Calculated properties

DFT-PBEsol gives NaTiO2 (R-3m) a magnetic moment of 0.1 μB per atom.

DFT-PBE gives β-HgS (F-43m) a bulk modulus of 51 GPa. Experiment gives HgS (phase not stated) a bulk modulus of 68.6 GPa.

PBEsol+SOC predicts that Zn3CTe (Pmmm) (under 4 GPa pressure) has a calculated band gap of 0.0 eV.

WC gives Ga2AlSb3 (P3m1) (remark: doubtful: the gap is so narrow that the bands may be crossed or inverted) a calculated smallest direct gap of 0.018 eV.

DFT-PBE gives Nb5C2N3 (R-3m) (+2% biaxial strain in the (10-10) plane) a lattice constant c of 39.60 Å, a density of 7.784 g/cm³, a mean distance to the nearest neighbour of 2.207 Å, a shortest distance from C to its first shell of neighbours of 2.180 Å, a longest distance from C to its first shell of neighbours of 2.208 Å and a strain normal to the (10-10) plane of -1.430 %.

PET-OMat-S (machine-learned potential) gives Mn2FeTe3 (R32) (remark: without LO-TO splitting) a highest zone-center phonon of 173 cm⁻¹.

DFT-r2SCAN gives In8P3As5 (Pm) (+1% biaxial strain in the (001) plane) a volume of 28 Å³ per atom.

SevenNet-l3i5 (machine-learned potential) predicts that β-KBiS2 has a volume of 28 Å³ per atom. When it is measured, the volume is 27.18 Å³/atom (293 K, diffraction).

r2SCAN+rVV10 gives MgZnNBr (R3m) (at 1.5 GPa) a calculated smallest direct gap of 1.822 eV.

DFT-PBE predicts that ZrPdSi2 (Pmn21) (-1% uniaxial strain along [001]) has a density of states within about 0.2 eV of the Fermi level of 0.269 states/eV per atom.

HSE06@PBE gives HfZr3O8 (Pm) (+2.4% biaxial strain in the (001) plane, other dimensions held) a calculated band gap of 6.2 eV.

DFT-PBE predicts that AlBN2 (P-4m2) (remark: without LO-TO splitting) has a highest zone-center phonon of 927 cm⁻¹.

DFT (LDA) predicts that Pd3Ni3Si2 (Pmmm) (remark: doubtful) has a density of states within about 0.2 eV of the Fermi level of 0.382 states/eV per atom.

PET-OMAD-S (machine-learned potential) gives Ir2GaPb (P-6m2) a bulk modulus of 151 GPa.

rev-vdW-DF2 gives 2H-WS2 (under 1 GPa pressure) a volume of 18 Å³ per atom. In experiments on WS2 (P63/mmc) at ambient pressure, the volume is 17.68 Å³/atom (diffraction).

DFT-PBE predicts that ZrTiSi2 (P-6m2) (remark: doubtful) has a mean Fermi velocity of 3.764 10⁵ m/s.